Computed values

PET-OMat-S (machine-learned potential) run on WGeSi [P4/mmm, No. 123] finished: volume = 14.5 Å³ per atom
GGA-PBEsol run on galena (lead sulfide) finished: volume = 25.7 Å³ per atom; vs measured: volume 26.06 Å³/atom (250 K, diffraction)
PET-OMAD-S (machine-learned potential) run on SnSeS [Imma, No. 74] finished: volume = 24.5 Å³ per atom
EAM (force field) run on intermetallic Fe5Co2Ni3 [P2/m, No. 10] finished: volume = 11.4 Å³ per atom
PET-OMat-S (machine-learned potential) run on intermetallic MgZn2 [Cmcm, No. 63] finished: volume = 17.0 Å³ per atom; vs measured: MgZn2 (P63/mmc): volume 16.23 Å³/atom (diffraction)
PET-MAD-S 1.6 (machine-learned potential) run on fcc lead finished: volume = 31.3 Å³ per atom; vs measured: volume 30.32 Å³/atom (diffraction)
SevenNet-l3i5 (machine-learned potential) run on intermetallic AuInSn [R-3m, No. 166] finished: volume = 25.5 Å³ per atom
SevenNet-0 (machine-learned potential) run on CoCuSn [P63/mmc] finished: volume = 14.8 Å³ per atom
PBE+D3(BJ) run on titanium vanadium telluride TiVTe4 [P2/m, No. 10] finished: volume = 24.4 Å³ per atom
PET-MAD-S 1.6 (machine-learned potential) run on Zn3PbSn2P6 [P-4m2] finished: volume = 23.1 Å³ per atom
WC run on Li8Se3S [Pm-3m, No. 221] finished: volume = 17.4 Å³ per atom
optB88-vdW run on α-germanium monosulfide finished: volume = 22.1 Å³ per atom; vs measured: volume 20.48 Å³/atom (diffraction)
SevenNet-l3i5+D3(BJ) (machine-learned potential) run on GeSiO4 [Pmn21] finished: volume = 8.7 Å³ per atom
PET-OMat-S+D3(BJ) (machine-learned potential) run on indium aluminum gallium nitride InAlGaN3 [Cm, No. 8] finished: volume = 12.4 Å³ per atom
GGA-PBE run on beta-silicon nitride finished: volume = 10.7 Å³ per atom; vs measured: volume 10.40 Å³/atom (295 K, diffraction)
GFN1-xTB (tight binding) run on Al5InP3As3 [P1] finished: volume = 22.2 Å³ per atom
PET-MAD-S 1.6 (machine-learned potential) run on TiNbCN [C2/m] finished: volume = 10.5 Å³ per atom
PET-OMat-S (machine-learned potential) run on cadmium zinc telluride CdZnTe2 [I-42d, No. 122] finished: volume = 32.8 Å³ per atom
GGA-PBE run on thenardite (sodium sulfate) finished: volume = 13.1 Å³ per atom; vs measured: volume 12.67 Å³/atom (diffraction)
r2SCAN+D4 run on aluminum finished: volume = 15.7 Å³ per atom; vs measured: volume 16.41 Å³/atom (diffraction)
SevenNet-0 (machine-learned potential) run on scandium aluminum nitride Sc2AlN3 [P-3m1, No. 164] finished: volume = 10.5 Å³ per atom
GGA-PBE run on diamond (carbon) finished: volume = 5.7 Å³ per atom; vs measured: volume 5.67 Å³/atom (293 K, diffraction)
PET-MAD-S 1.6 (machine-learned potential) run on AlSb [F-43m] finished: volume = 29.6 Å³ per atom; vs measured: volume 28.86 Å³/atom (diffraction)
r²SCAN run on Ba2CdAs2 [Cmc21] finished: volume = 32.9 Å³ per atom; vs measured: volume 32.18 Å³/atom (150 K, diffraction)